Relaxed structures from a DFT study of B on O's site in Si2ON2 (Cmc21)

They can include metastable forms and reference structures, such as a clean host or a free molecule. Learned potentials proposed many of the starting structures, and made any amorphous part.

A periodic cell (BN64O31Si64, charge -3), relaxed in r2SCAN:
160
Lattice="-8.8846 0 9.712 8.8846 0 9.712 -8.8846 11.0019 0" pbc="T T T"
N -6.344 7.552 0.747
Si -9.778 11 1.912
Si -2.943 1.936 2.371
Si -1.579 4.66 2.403
Si -5.99 7.416 2.423
Si -7.197 10.19 2.412
O -4.415 7.082 2.657
O -8.784 9.922 2.687
N -1.95 0.759 3.12
N -2.565 3.471 3.137
N 2.124 0.654 3.214
N -6.919 6.18 3.186
N -6.339 8.908 3.195
Si -1.58 0.8 4.763
Si 1.599 0.816 4.825
Si -2.869 3.569 4.821
Si -1.572 6.332 4.838
Si -6.014 3.568 4.868
Si -7.307 6.327 4.859
Si -5.998 9.072 4.862
O 0.015 1.103 5.02
O -4.442 3.894 5.109
O -8.875 6.651 5.091
O -4.426 9.395 5.116
N -6.388 2.063 5.621
N -2.463 2.071 5.578
N 2.466 2.084 5.614
N -6.934 4.817 5.616
N -1.955 4.825 5.585
N -6.381 7.564 5.619
N -2.488 7.577 5.603
N -10.846 10.332 5.586
N -6.911 10.32 5.619
Si -2.85 1.928 7.246
Si -10.456 10.19 7.235
Si -6.015 1.903 7.308
Si 2.84 1.934 7.276
Si -7.305 4.656 7.293
Si -1.582 4.696 7.259
Si 1.566 4.684 7.271
Si -11.735 7.441 7.268
Si -6.014 7.417 7.292
Si -2.865 7.459 7.289
Si -7.305 10.174 7.281
Si -1.588 10.205 7.295
O -4.421 1.607 7.492
O 4.416 1.643 7.473
O -8.888 4.354 7.5
O -0.008 4.378 7.499
O -4.439 7.1 7.513
O -8.88 9.874 7.506
N -1.924 0.695 8.024
N 1.956 0.676 8.049
N -6.359 3.434 8.041
N -2.474 3.436 8.015
N 2.443 3.424 8.045
N -10.82 6.192 8.032
N -6.934 6.172 8.043
N -1.939 6.201 8.022
N 1.961 6.181 8.036
N -11.335 8.939 8.029
N -6.401 8.924 8.043
N -2.522 8.962 8.04
N -6.939 0.688 8.067
Si 7.283 0.99 9.627
Si -1.558 0.845 9.693
Si 1.594 0.832 9.723
Si -5.937 3.56 9.716
Si -2.834 3.612 9.691
Si 2.838 3.611 9.709
Si 5.914 3.607 9.681
Si -10.449 6.304 9.702
Si -7.296 6.298 9.721
Si 1.574 6.345 9.707
Si -1.573 6.371 9.704
Si -14.847 9.078 9.707
Si -11.69 9.077 9.694
Si -6.013 9.07 9.716
Si -7.357 0.884 9.814
Si -2.844 9.132 9.767
O -4.383 4.04 9.899
O 4.368 4.118 9.864
O 0.01 6.71 9.922
O -13.26 9.36 9.913
O -4.456 9.394 9.937
O 0.018 1.176 9.95
O -8.874 6.606 9.958
N -6.058 2.015 10.417
N 5.992 2.06 10.367
N -10.858 4.809 10.448
N -1.875 4.83 10.439
N -2.51 7.576 10.449
N -1.969 10.413 10.369
N -2.483 2.089 10.452
N 2.523 2.084 10.478
N -6.91 4.791 10.468
N 1.878 4.819 10.468
N -11.331 7.575 10.462
N -6.413 7.57 10.469
N -15.655 10.322 10.489
N -10.786 10.332 10.458
N -6.938 10.321 10.476
B -8.948 1.415 10.556
Si -5.92 1.918 12.114
Si -2.816 1.947 12.137
Si -7.32 4.643 12.13
Si -1.559 4.715 12.126
Si 1.562 4.679 12.149
Si -11.73 7.43 12.126
Si -5.989 7.394 12.135
Si -10.428 10.18 12.135
Si 2.857 1.923 12.166
Si -2.879 7.492 12.154
Si -7.29 10.154 12.154
O -4.45 6.963 12.298
O -8.894 4.412 12.434
O 0.002 4.351 12.413
O -8.865 9.802 12.384
O -4.356 1.623 12.488
O 4.397 1.608 12.522
N -1.869 0.703 12.873
N 1.91 0.679 12.9
N -6.373 3.418 12.881
N 2.479 3.437 12.905
N -2.476 3.466 12.867
N -10.813 6.194 12.877
N -6.948 6.171 12.886
N -1.933 6.199 12.874
N -6.348 8.92 12.904
N -2.628 8.919 12.892
N -11.383 8.95 12.881
Si -2.868 3.613 14.532
Si -1.578 6.367 14.541
Si -2.879 9.084 14.485
Si -1.565 0.841 14.566
Si 1.569 0.819 14.588
Si -6.019 3.574 14.551
Si -7.311 6.327 14.553
Si -11.738 9.087 14.563
Si -5.991 9.083 14.591
O 0.002 1.173 14.835
O -4.447 3.918 14.792
O -8.883 6.654 14.814
O -4.447 9.408 14.926
N -2.515 2.095 15.266
N -6.94 4.819 15.313
N -1.941 4.842 15.3
N -6.387 7.56 15.321
N -2.481 7.584 15.334
N -10.818 10.328 15.303
N -6.957 10.311 15.334
Si -2.895 1.964 16.94
Si -1.58 4.686 16.975
Si -6.004 7.433 16.993
Si -7.323 10.199 17.031
O -8.899 9.847 17.215
O -4.429 7.122 17.25
N -1.969 0.742 17.644
N -2.548 3.473 17.712
N -6.388 8.932 17.754

A periodic cell (BN64O31Si64, charge +4, atomic moments summing to 0.5 μB), relaxed in r2SCAN:
160
Lattice="-8.8846 0 9.712 8.8846 0 9.712 -8.8846 11.0019 0" pbc="T T T"
N -2.311 2.104 0.753
N -6.392 7.572 0.764
Si -2.785 2.009 2.384
Si -5.986 7.384 2.424
Si -7.335 10.024 2.377
O -8.885 9.661 2.643
O -4.426 7.078 2.689
N -1.495 0.753 3.145
N 1.495 0.752 3.145
N -2.457 3.443 3.204
N -6.944 6.173 3.175
N -6.332 8.95 3.187
B 0 1 3.459
Si -6.02 3.577 4.845
Si -7.32 6.319 4.847
O 0 1.195 4.856
Si -2.886 3.63 4.871
Si -1.563 6.337 4.872
Si -5.971 9.032 4.874
Si -1.738 0.803 4.978
Si 1.738 0.802 4.978
O -4.448 3.915 5.106
O -8.884 6.674 5.096
O -4.429 9.427 5.117
N -6.383 2.064 5.598
N -2.552 2.08 5.631
N 2.552 2.08 5.631
N -6.956 4.809 5.593
N -1.925 4.815 5.627
N -6.376 7.551 5.61
N -2.506 7.565 5.612
N -10.831 10.291 5.616
N -6.938 10.29 5.616
Si -6.038 1.934 7.262
Si -2.921 1.924 7.345
Si 2.921 1.924 7.345
Si -7.326 4.679 7.265
Si -1.568 4.667 7.31
Si 1.567 4.667 7.31
Si -11.767 7.404 7.289
Si -6.002 7.403 7.289
Si -2.869 7.406 7.281
Si -1.557 10.137 7.255
Si -10.469 10.154 7.331
Si -7.3 10.153 7.331
O -8.885 4.337 7.533
O -4.435 7.08 7.542
O -8.885 9.856 7.491
O -4.483 1.56 7.559
O 4.483 1.56 7.558
O 0 4.3 7.551
N -6.993 0.68 8.015
N -1.94 0.687 8.033
N 1.941 0.686 8.033
N -6.403 3.432 8.025
N -10.822 6.179 8.032
N -6.946 6.178 8.033
N -1.928 6.183 8.048
N 1.929 6.182 8.048
N -11.403 8.923 8.043
N -6.366 8.922 8.043
N -2.506 8.932 8.03
N -2.538 3.437 8.051
N 2.537 3.437 8.051
Si -7.285 0.784 9.663
Si -1.571 0.835 9.728
Si 1.572 0.834 9.728
Si 7.285 0.785 9.663
Si -11.7 3.62 9.685
Si -6.069 3.619 9.685
Si -2.908 3.567 9.732
Si 2.908 3.567 9.732
Si -1.568 6.311 9.723
Si 1.568 6.311 9.723
Si -10.447 6.356 9.701
Si -7.322 6.356 9.701
Si -14.875 9.043 9.685
Si -2.894 9.043 9.685
Si -11.759 9.081 9.724
Si -6.01 9.08 9.724
O 0.001 1.191 9.954
O -4.498 3.826 10.001
O 4.499 3.827 10
O 0 6.629 9.996
O -8.884 6.7 9.954
O -13.335 9.433 9.975
O -4.435 9.433 9.975
N -2.567 2.037 10.467
N 2.569 2.036 10.467
N -6.573 2.104 10.465
N -10.796 4.84 10.467
N -6.975 4.838 10.467
N -1.975 4.806 10.471
N 1.974 4.805 10.471
N -11.399 7.568 10.465
N -6.371 7.567 10.465
N -2.493 7.572 10.476
N -15.846 10.311 10.461
N -10.813 10.315 10.457
N -6.957 10.314 10.457
N -1.923 10.312 10.461
Si -2.96 1.887 12.138
Si 2.961 1.886 12.138
Si -6.099 2.009 12.096
Si -1.58 4.641 12.139
Si 1.58 4.64 12.139
Si -10.434 4.711 12.138
Si -7.336 4.711 12.138
Si -11.743 7.424 12.142
Si -6.026 7.423 12.142
Si -2.898 7.385 12.136
Si -1.55 10.025 12.088
Si -10.462 10.175 12.138
Si -7.308 10.175 12.138
O -4.595 1.501 12.371
O 4.596 1.5 12.37
O -8.885 4.286 12.402
O 0 4.314 12.387
O -4.458 7.079 12.401
O -8.885 9.908 12.41
N -2.023 0.667 12.892
N 2.024 0.666 12.892
N -6.429 3.442 12.916
N -2.569 3.412 12.872
N 2.57 3.411 12.871
N -10.808 6.189 12.905
N -6.961 6.188 12.905
N -1.94 6.174 12.887
N -11.381 8.929 12.891
N -6.388 8.929 12.892
N -2.553 8.951 12.899
Si -1.575 0.827 14.543
Si 1.575 0.826 14.543
Si -5.999 3.629 14.583
Si -2.865 3.578 14.557
Si -7.321 6.337 14.584
Si -1.564 6.319 14.559
Si -2.913 9.033 14.586
Si -11.74 9.076 14.563
Si -6.029 9.076 14.563
O 0 1.158 14.75
O -4.437 3.914 14.817
O -8.884 6.663 14.839
O -4.455 9.427 14.83
N -2.501 2.064 15.31
N -6.96 4.814 15.339
N -1.929 4.81 15.305
N -6.378 7.565 15.324
N -2.508 7.552 15.322
N -10.813 10.318 15.312
N -6.956 10.317 15.313
Si -2.847 1.935 16.974
Si -1.559 4.68 16.977
Si -6.016 7.406 16.994
Si -7.327 10.137 16.967
O -4.449 7.081 17.254
O -8.885 9.81 17.261
N -1.892 0.68 17.727
N -2.481 3.432 17.737
N -6.379 8.932 17.742

A periodic cell (BN32O15Si32, charge -3), relaxed in HSE06 with forces of up to 0.13 eV/Å left:
80
Lattice="8.8846 -5.5009 0 -8.8846 -5.5009 0 0 -5.5009 -9.712" pbc="T T T"
Si 2.923 -12.976 -9.689
Si -1.589 -10.178 -9.711
Si 1.59 -10.221 -9.679
Si -2.839 -7.383 -9.668
Si 2.87 -7.428 -9.703
O -4.472 -12.458 -9.618
Si -7.39 -10.141 -9.587
O 4.462 -12.509 -9.532
O 0.009 -9.898 -9.47
N 6.942 -11.617 -9.059
N -1.954 -11.704 -8.979
N -6.11 -9.014 -8.99
N 5.998 -8.97 -9.048
N -2.501 -8.937 -8.974
B -0.094 -15.096 -8.863
N -6.855 -11.718 -8.905
N 1.958 -11.735 -8.933
N 2.532 -8.97 -8.937
Si -0.913 -5.512 -7.783
Si 1.561 -11.911 -7.27
Si -1.58 -11.843 -7.304
Si -5.916 -9.132 -7.296
Si 5.944 -9.069 -7.336
Si -2.841 -9.02 -7.259
Si 1.641 -6.337 -7.265
Si 2.856 -9.125 -7.248
O -0.013 -12.146 -6.983
O -4.385 -9.534 -7.012
O 0.058 -6.583 -6.987
O 4.406 -9.42 -6.908
N -2.575 -13.04 -6.573
N -1.9 -10.323 -6.564
N 6.923 -10.247 -6.576
N -2.597 -7.574 -6.551
N 2.516 -13.128 -6.512
N -6.795 -10.375 -6.476
N 1.934 -10.38 -6.515
N 2.472 -7.631 -6.486
Si -2.892 -7.43 -4.963
Si -1.597 -10.167 -4.889
Si 6.01 -7.441 -4.886
Si -1.599 -4.711 -4.93
Si 1.581 -4.715 -4.862
Si 1.551 -10.217 -4.843
Si -6.02 -7.453 -4.831
Si 2.857 -7.473 -4.826
O -0.003 -4.43 -4.675
O -0.014 -9.883 -4.601
O 4.43 -7.163 -4.591
O -4.47 -7.132 -4.529
N -1.98 -11.685 -4.134
N 1.926 -11.714 -4.075
N -6.451 -8.95 -4.072
N 2.463 -8.972 -4.07
N -2.506 -8.926 -4.132
N 6.416 -8.937 -4.12
N -1.997 -6.18 -4.12
N 1.963 -6.211 -4.068
Si -2.904 -9.051 -2.488
Si -1.6 -6.324 -2.466
Si 2.847 -9.134 -2.389
Si 1.568 -6.371 -2.404
Si -7.356 -6.327 -2.389
Si 7.258 -6.313 -2.443
Si -2.864 -3.569 -2.443
Si 2.821 -3.59 -2.412
O -0.05 -12.154 -2.235
O -4.483 -9.356 -2.223
O 4.442 -9.418 -2.233
O -0.018 -6.643 -2.226
N -2.008 -10.294 -1.769
N -2.512 -7.561 -1.703
N 2.483 -7.611 -1.65
N 6.366 -7.571 -1.678
N -1.941 -4.816 -1.683
N 1.932 -10.352 -1.621
N -6.483 -7.614 -1.64
N 1.957 -4.867 -1.643
Si -1.618 -10.037 -0.088
Si -2.925 -7.422 -0.032

A periodic cell (BN32O15Si32, charge +5), relaxed in HSE06 with forces of up to 0.38 eV/Å left:
80
Lattice="8.8846 -5.5009 0 -8.8846 -5.5009 0 0 -5.5009 -9.712" pbc="T T T"
O -4.401 -12.602 -9.469
O 4.401 -12.603 -9.468
O 0 -9.738 -9.484
N -2.407 -14.375 -8.971
N 2.406 -14.375 -8.972
N -6.86 -11.701 -8.983
N -1.892 -11.655 -8.991
N 1.892 -11.655 -8.99
N 6.86 -11.701 -8.984
N -2.572 -8.963 -8.972
N 2.571 -8.963 -8.973
Si -1.566 -6.478 -7.365
Si 1.566 -6.478 -7.364
Si -1.553 -11.762 -7.312
Si 1.553 -11.762 -7.31
Si -2.987 -9.116 -7.305
Si 2.986 -9.115 -7.306
Si -6.091 -8.977 -7.311
Si 6.09 -8.976 -7.31
O 0 -6.832 -7.189
O 0 -12.109 -7.017
O -4.592 -9.494 -7.041
O 4.591 -9.492 -7.04
N -2.604 -7.547 -6.577
N 2.604 -7.547 -6.576
N -1.501 -4.745 -6.621
N 1.5 -4.744 -6.622
N -2.446 -13.037 -6.537
N 2.446 -13.037 -6.537
N -2.008 -10.295 -6.547
N 2.009 -10.294 -6.548
B 0 -4.498 -6.314
Si -1.562 -10.146 -4.891
Si 1.562 -10.147 -4.891
Si -2.912 -7.43 -4.885
Si 2.912 -7.428 -4.883
Si -6.017 -7.347 -4.873
Si 6.017 -7.348 -4.874
O 0 -4.281 -4.926
Si -1.727 -4.676 -4.788
Si 1.727 -4.676 -4.789
O 0 -9.788 -4.68
O -4.454 -7.037 -4.626
O 4.454 -7.037 -4.626
N -1.903 -11.663 -4.121
N 1.902 -11.663 -4.12
N -6.344 -8.901 -4.129
N -2.518 -8.918 -4.147
N 2.517 -8.917 -4.149
N 6.343 -8.901 -4.128
N -1.939 -6.187 -4.148
N 1.938 -6.186 -4.146
Si -2.898 -9.036 -2.498
Si 2.897 -9.035 -2.5
Si -7.326 -6.348 -2.457
Si 7.325 -6.348 -2.458
Si -1.564 -6.328 -2.443
Si 1.564 -6.329 -2.442
Si -2.891 -3.58 -2.426
Si 2.891 -3.58 -2.427
O 0 -6.662 -2.26
O -4.436 -9.414 -2.17
O 4.434 -9.412 -2.17
O 0 -12.122 -2.146
N -1.987 -10.312 -1.719
N 1.987 -10.312 -1.72
N -6.372 -7.569 -1.699
N -2.504 -7.556 -1.715
N 2.504 -7.556 -1.714
N 6.372 -7.569 -1.7
N -1.92 -4.805 -1.716
N 1.919 -4.805 -1.718
Si -2.831 -7.34 -0.057
Si 2.83 -7.339 -0.056
Si -6.782 -4.763 -0.089
Si 6.781 -4.763 -0.089
Si -2.947 -2 -0.052
Si 2.947 -1.999 -0.051
Si -1.549 -4.636 -0.031
Si 1.548 -4.637 -0.032

A periodic cell (BN32O15Si32, charge +4, net moment 1 μB), relaxed in HSE06 with forces of up to 0.44 eV/Å left:
80
Lattice="8.8846 -5.5009 0 -8.8846 -5.5009 0 0 -5.5009 -9.712" pbc="T T T"
O 0 -9.734 -9.512
O -4.376 -12.65 -9.437
O 4.376 -12.648 -9.439
N -2.281 -14.379 -8.988
N 2.281 -14.38 -8.989
N -6.91 -11.685 -8.991
N 6.91 -11.685 -8.991
N -1.9 -11.635 -8.992
N 1.899 -11.635 -8.991
N -2.56 -8.929 -8.974
N 2.558 -8.929 -8.976
Si -6.137 -8.991 -7.36
Si 6.137 -8.991 -7.359
Si -1.56 -6.495 -7.375
Si 1.559 -6.496 -7.375
Si -1.562 -11.753 -7.315
Si 1.562 -11.754 -7.314
Si -3.011 -9.108 -7.322
Si 3.01 -9.108 -7.324
O -4.622 -9.482 -7.097
O 4.621 -9.481 -7.096
O 0 -6.849 -7.117
O 0 -12.058 -7.015
N 2.61 -7.551 -6.573
N -2.61 -7.55 -6.574
N -1.497 -4.757 -6.608
N 1.497 -4.757 -6.609
N -2.431 -13.051 -6.546
N 2.431 -13.052 -6.545
N -2.048 -10.295 -6.546
N 2.048 -10.295 -6.547
B 0 -4.525 -6.302
Si 1.57 -10.151 -4.896
Si -1.571 -10.15 -4.896
Si -6.02 -7.358 -4.886
Si -2.91 -7.443 -4.877
Si 2.91 -7.442 -4.876
Si 6.019 -7.358 -4.886
O 0 -4.3 -4.912
Si -1.735 -4.677 -4.783
Si 1.735 -4.678 -4.784
O 0 -9.803 -4.722
O -4.455 -7.05 -4.635
O 4.455 -7.049 -4.636
N -1.909 -11.668 -4.128
N 1.909 -11.669 -4.126
N -6.332 -8.905 -4.123
N -2.502 -8.92 -4.127
N 2.501 -8.92 -4.129
N 6.332 -8.904 -4.122
N -1.952 -6.188 -4.139
N 1.951 -6.188 -4.138
Si -2.845 -9.068 -2.458
Si 2.844 -9.067 -2.46
Si -7.331 -6.353 -2.461
Si 7.331 -6.352 -2.462
Si -1.574 -6.313 -2.434
Si 1.574 -6.314 -2.433
Si -2.931 -3.568 -2.416
Si 2.931 -3.568 -2.417
O -0.001 -6.613 -2.259
O 0 -12.222 -2.179
O -4.399 -9.429 -2.174
O 4.398 -9.428 -2.175
N -1.875 -10.309 -1.714
N 1.875 -10.308 -1.715
N -2.481 -7.561 -1.704
N 2.481 -7.562 -1.703
N -6.333 -7.545 -1.705
N 6.332 -7.545 -1.706
N -1.946 -4.791 -1.715
N 1.946 -4.792 -1.716
Si -7.289 -4.715 -0.065
Si 7.289 -4.714 -0.064
Si -2.801 -7.37 -0.039
Si 2.8 -7.369 -0.039
Si -1.559 -4.615 -0.032
Si 1.558 -4.616 -0.033
Si -2.947 -1.942 -0.043
Si 2.947 -1.942 -0.042

A periodic cell (BN32O15Si32, charge +5), relaxed in DD-RSH-CAM with forces of up to 0.27 eV/Å left:
80
Lattice="8.8846 -5.5009 0 -8.8846 -5.5009 0 0 -5.5009 -9.712" pbc="T T T"
O -4.409 -12.657 -9.522
O 4.409 -12.657 -9.522
O 0 -9.822 -9.514
N -2.42 -14.378 -8.963
N 2.419 -14.378 -8.965
N -6.822 -11.696 -8.971
N -1.939 -11.655 -8.977
N 1.938 -11.655 -8.976
N 6.821 -11.696 -8.971
N -2.539 -8.957 -8.955
N 2.538 -8.958 -8.957
Si -1.572 -6.466 -7.368
Si 1.573 -6.467 -7.366
Si -1.558 -11.751 -7.31
Si 1.559 -11.752 -7.309
Si -2.977 -9.108 -7.298
Si 2.977 -9.107 -7.3
Si -6.091 -8.961 -7.307
Si 6.091 -8.96 -7.306
O 0 -6.754 -7.225
O 0 -12.032 -7.066
O -4.585 -9.427 -7.051
O 4.584 -9.426 -7.049
N -2.567 -7.555 -6.564
N 2.567 -7.556 -6.562
N -1.513 -4.748 -6.611
N 1.512 -4.748 -6.612
N -2.405 -13.043 -6.524
N 2.405 -13.044 -6.524
N -2.038 -10.304 -6.531
N 2.038 -10.304 -6.532
B 0 -4.547 -6.309
Si -1.565 -10.156 -4.886
Si 1.565 -10.158 -4.887
Si -6.03 -7.363 -4.87
Si -2.91 -7.444 -4.883
Si 2.91 -7.443 -4.881
Si 6.029 -7.363 -4.87
O 0 -4.379 -4.935
Si -1.724 -4.689 -4.786
Si 1.723 -4.689 -4.787
O 0 -9.857 -4.715
O -4.462 -7.123 -4.667
O 4.462 -7.122 -4.667
N -1.941 -11.655 -4.106
N 1.94 -11.656 -4.105
N -6.395 -8.898 -4.117
N -2.48 -8.911 -4.132
N 2.479 -8.911 -4.134
N 6.394 -8.898 -4.115
N -1.991 -6.18 -4.133
N 1.989 -6.179 -4.132
Si -2.898 -9.024 -2.497
Si 2.897 -9.023 -2.499
Si -7.32 -6.33 -2.451
Si 7.32 -6.33 -2.453
Si -1.571 -6.316 -2.443
Si 1.571 -6.317 -2.442
Si -2.875 -3.566 -2.426
Si 2.875 -3.566 -2.427
O 0 -6.575 -2.312
O 0 -12.017 -2.176
O -4.446 -9.328 -2.218
O 4.445 -9.327 -2.218
N -2.054 -10.325 -1.702
N 2.054 -10.324 -1.702
N -6.426 -7.579 -1.681
N -2.464 -7.564 -1.703
N 2.464 -7.565 -1.702
N 6.426 -7.578 -1.682
N -1.961 -4.816 -1.697
N 1.961 -4.816 -1.699
Si -2.838 -7.351 -0.059
Si 2.838 -7.35 -0.058
Si -6.74 -4.767 -0.078
Si 6.739 -4.766 -0.078
Si -1.556 -4.654 -0.026
Si 1.556 -4.655 -0.027
Si -2.934 -2.013 -0.05
Si 2.934 -2.013 -0.049

A periodic cell (BN32O15Si32, charge +4, net moment 1 μB), relaxed in DD-RSH-CAM with forces of up to 0.28 eV/Å left:
80
Lattice="8.8846 -5.5009 0 -8.8846 -5.5009 0 0 -5.5009 -9.712" pbc="T T T"
O -4.387 -12.692 -9.488
O 4.387 -12.69 -9.491
O 0 -9.817 -9.538
N -2.314 -14.38 -8.977
N 2.314 -14.381 -8.978
N -6.878 -11.683 -8.975
N 6.877 -11.683 -8.976
N -1.943 -11.637 -8.978
N 1.942 -11.637 -8.977
N -2.529 -8.924 -8.959
N 2.528 -8.924 -8.961
Si -1.567 -6.48 -7.37
Si 1.567 -6.481 -7.37
Si -1.565 -11.744 -7.314
Si 1.565 -11.745 -7.313
Si -2.998 -9.1 -7.314
Si 2.997 -9.099 -7.316
Si -6.129 -8.975 -7.349
Si 6.128 -8.975 -7.348
O 0 -11.992 -7.065
O -4.61 -9.417 -7.093
O 4.608 -9.416 -7.092
O 0 -6.768 -7.141
N -2.576 -7.557 -6.56
N 2.576 -7.558 -6.559
N -1.511 -4.757 -6.601
N 1.511 -4.757 -6.602
N -2.392 -13.054 -6.533
N 2.393 -13.055 -6.532
N -2.067 -10.302 -6.533
N 2.067 -10.301 -6.534
B 0 -4.573 -6.3
Si -1.572 -10.159 -4.892
Si 1.572 -10.16 -4.893
Si -2.909 -7.455 -4.874
Si 2.909 -7.454 -4.873
Si -6.032 -7.374 -4.882
Si 6.031 -7.375 -4.883
O 0 -4.396 -4.924
Si -1.73 -4.691 -4.783
Si 1.73 -4.691 -4.784
O 0 -9.874 -4.748
O -4.463 -7.134 -4.674
O 4.463 -7.134 -4.675
N -1.948 -11.66 -4.115
N 1.948 -11.66 -4.114
N -6.385 -8.902 -4.11
N -2.465 -8.913 -4.116
N 2.464 -8.913 -4.118
N 6.384 -8.902 -4.109
N -2.002 -6.18 -4.125
N 2 -6.18 -4.124
Si -2.848 -9.052 -2.46
Si 2.847 -9.052 -2.462
Si -7.325 -6.339 -2.459
Si 7.325 -6.339 -2.46
Si -1.579 -6.303 -2.434
Si 1.578 -6.304 -2.433
Si -2.915 -3.559 -2.417
Si 2.915 -3.559 -2.418
O -0.001 -6.533 -2.315
O 0 -12.134 -2.214
O -4.408 -9.35 -2.225
O 4.408 -9.35 -2.225
N -1.937 -10.32 -1.701
N 1.938 -10.319 -1.702
N -6.381 -7.559 -1.689
N -2.444 -7.566 -1.694
N 2.443 -7.567 -1.692
N 6.382 -7.558 -1.69
N -1.982 -4.803 -1.696
N 1.982 -4.803 -1.698
Si -7.221 -4.719 -0.061
Si 7.22 -4.717 -0.059
Si -2.813 -7.377 -0.043
Si 2.813 -7.376 -0.043
Si -1.566 -4.634 -0.027
Si 1.565 -4.635 -0.028
Si -2.937 -1.956 -0.042
Si 2.937 -1.956 -0.042

A periodic cell (BN32O15Si32, charge -3), relaxed in DD-RSH-CAM with forces of up to 0.25 eV/Å left:
80
Lattice="8.8846 -5.5009 0 -8.8846 -5.5009 0 0 -5.5009 -9.712" pbc="T T T"
Si 2.922 -12.979 -9.693
O -4.481 -12.52 -9.662
Si -1.592 -10.191 -9.708
Si 1.59 -10.226 -9.676
Si -2.834 -7.401 -9.671
Si 2.858 -7.433 -9.702
O 4.467 -12.577 -9.574
Si -7.358 -10.148 -9.593
O 0.008 -9.958 -9.504
N -1.992 -11.699 -8.966
N 6.889 -11.619 -9.034
N -6.136 -8.996 -8.969
N 6.021 -8.956 -9.034
N -2.465 -8.935 -8.959
B -0.09 -15.133 -8.898
N -6.805 -11.703 -8.884
N 1.997 -11.723 -8.923
N 2.495 -8.959 -8.924
Si -0.931 -5.517 -7.79
Si 1.568 -11.891 -7.272
Si -1.583 -11.837 -7.303
Si -5.924 -9.116 -7.285
Si 5.95 -9.063 -7.331
Si -2.837 -9.022 -7.252
Si 1.654 -6.325 -7.261
Si 2.852 -9.111 -7.244
O -0.007 -12.087 -7.039
O -4.39 -9.469 -7.036
O 0.077 -6.551 -7.018
O 4.404 -9.361 -6.939
N -2.535 -13.053 -6.56
N 6.917 -10.246 -6.574
N 2.483 -13.124 -6.5
N -6.779 -10.371 -6.464
N 1.965 -10.38 -6.499
N -1.939 -10.341 -6.546
N -2.555 -7.606 -6.515
N 2.45 -7.629 -6.474
Si -1.603 -10.181 -4.881
Si -2.888 -7.45 -4.945
Si 6.016 -7.453 -4.884
Si -1.596 -4.727 -4.931
Si 1.582 -4.721 -4.856
Si 1.552 -10.22 -4.837
Si -6.027 -7.461 -4.828
Si 2.859 -7.48 -4.824
O -0.001 -4.495 -4.699
O -0.017 -9.946 -4.633
O -4.473 -7.198 -4.557
O 4.434 -7.226 -4.626
N -2.011 -11.686 -4.119
N 1.959 -11.704 -4.064
N 2.432 -8.962 -4.058
N -6.487 -8.941 -4.059
N -2.478 -8.93 -4.107
N 6.448 -8.938 -4.114
N -2.028 -6.178 -4.107
N 2 -6.203 -4.058
Si -2.91 -9.047 -2.478
Si -1.602 -6.319 -2.463
Si 2.852 -9.117 -2.389
Si 1.572 -6.356 -2.405
Si -7.354 -6.311 -2.388
Si 7.253 -6.303 -2.439
Si -2.855 -3.565 -2.445
Si 2.809 -3.575 -2.407
O -0.05 -12.074 -2.269
O -4.495 -9.284 -2.25
O 4.447 -9.349 -2.266
O -0.014 -6.577 -2.261
N -2.07 -10.312 -1.745
N -2.481 -7.571 -1.692
N 6.413 -7.586 -1.67
N -1.975 -4.827 -1.67
N 1.982 -10.357 -1.616
N -6.527 -7.615 -1.627
N 2.454 -7.609 -1.643
N 1.984 -4.867 -1.63
Si 7.233 -4.559 -0.077
Si -2.93 -7.426 -0.034
